DFT results

ordered W0.75Mo0.25S2 [Imm2], +1% uniaxial deformation along [100] by MACE-MPA-0+D3(BJ) (machine-learned potential) => E_strained − E_unstrained 1.410 meV per atom, uniaxial stress σ (positive in tension) 2.477 GPa
ordered Cd0.5Hg0.5S0.5Te0.5 [P3m1], -1.5% (0001) biaxial strain by SevenNet-l3i5 (machine-learned potential) => lowest optical-branch frequency at the BZ center (negative for an imaginary mode) 24.80 1/cm
Ni2ZnCu [Fm-3m] by PBEsol => formation enthalpy -0.13 eV atom⁻¹
Co2Pt5IrSi8 [Cm] by r2SCAN => electronic DOS in a window of about ±0.4 eV centered on the Fermi energy 0.204 states/eV per atom
NiFe [P4/mmm], +6.75% shear strain between [001] and [110] by PBE => electronic DOS in a window of about ±0.2 eV centered on the Fermi energy 1.151 states/eV per atom, spin polarization near the Fermi level -55.98 %, maximum atom-resolved spin moment 2.513 μ_B, E_strained − E_unstrained 12.85 meV per atom, τ_shear 5.603 GPa [observed: unstrained Fe0.5Ni0.5 (alloy, Fm-3m): ordered moment 2.6 μB (for Fe, neutron diffraction and magnetometry)]
Cr2MnSb3 [P-3m1], -1% (0001) biaxial strain by r2SCAN => total magnetic moment per atom 1.55 μB/atom
Ca2Cr2O5 [Pbam], +2% (001) biaxial strain by optB88-vdW (remark: not the ground state) => total magnetic moment per atom 0.67 μB/atom
PtIrSi [Pm] by AM05 => electronic DOS in a window of about ±0.2 eV centered on the Fermi energy 0.578 states/eV per atom
LiIn5Se8 [F-43m] by r2SCAN => D_calc 5.513 g/cm3, mean nearest-neighbour distance 2.626 Å, a 11.35 Å, mean Li-site bond distance (CN = 4) 2.550 Å
8H-zinc(II) sulfide, -1.5% (10-10) biaxial strain by SevenNet-l3i5+D3(BJ) (machine-learned potential) => V/N 19.2 Å^3/atom [observed: unstrained ZnS (8-layer polytype, P63mc): volume 19.71 Å³/atom (diffraction)]
YSc4N5 [R-3m] by r2SCAN => formation enthalpy -2.11 eV atom⁻¹
CsCl-type ruthenium monosilicide [Pm-3m] by PBEsol => V/N 12.4 Å^3/atom
indium monosulfide [Pnnm] by r2SCAN => V/N 24.9 Å^3/atom [observed: volume 23.29 Å³/atom (diffraction)]
PdCo5 [P-6m2], +2.4% equibiaxial strain in (11-20), other strain components zero by MEAM (force field) => E_strained − E_unstrained 19.61 meV per atom, average in-plane stress (tensile positive) 10.43 GPa
ordered Ba0.5Ca0.5RuO3 [I-42m], keeping the SrCaRu2O6 lattice by r2SCAN => total magnetic moment per atom 0.40 μB/atom
SnGeSeTe [R3m], +3% uniaxial strain along [0001], other dimensions held by MACE-MPA-0 (machine-learned potential) (remark: without LO-TO splitting) => highest phonon wavenumber at q = 0 (without LO–TO splitting) 172 1/cm
GaSb [Cmcm] by PBE => electronic DOS in a window of about ±0.4 eV centered on the Fermi energy 0.400 states/eV per atom
Sr2ZrTiO6 [P4mm] by MS2 (remark: doubtful: it includes the strain energy of another functional's geometry) => relative energy vs. the Pmm2 polymorph -1.25 meV per atom
Pt3SSe4Te [Cm] by PET-OMAD-S (machine-learned potential) (remark: doubtful: it includes the strain energy of another functional's geometry) => formation enthalpy -0.10 eV atom⁻¹
cubic RbGeBr3 [Pm-3m] by TPSS => V/N 34.5 Å^3/atom [observed: RbGeBr3 (Pna21): volume 34.80 Å³/atom (diffraction)]
Heusler LiAg2In [Fm-3m] by optB88-vdW => formation enthalpy -0.22 eV atom⁻¹
SiGe [Ama2], +0.8% uniaxial strain along [100] by Tersoff (force field) => E_strained − E_unstrained 0.607 meV per atom, uniaxial stress σ (positive in tension) 1.151 GPa
W3NbSe6Te2 [P3m1] by PBE+D3(BJ) => formation enthalpy -0.49 eV atom⁻¹
CaCu5-type LaCo5 [P6/mmm], +1.6% biaxial strain in the (11-20) plane by PBEsol => a 4.961 Å, cell parameter along the c axis 3.988 Å, D_calc 8.632 g/cm3, mean nearest-neighbour distance 2.490 Å, shortest Co nearest-neighbour distance 2.412 Å, longest Co bond length in the first coordination shell 2.513 Å [observed: unstrained LaCo5 (CaCu5 type, P6/mmm): a = 5.1, c = 3.968 Å, density 8.05 g/cm³]